Simulation summary

| crystal | system | experimental value | functional | remark | top optical phonon [cm⁻¹] |
|---|---|---|---|---|---|
| hexagonal BN | +0.75% shear strain between [11-20] and [1-100] | unstrained BN (hexagonal, AA' stacking, P63/mmc): highest zone-centre phonon = 1367 cm⁻¹ (infrared spectroscopy) | optB88-vdW | without LO-TO splitting | 1357 |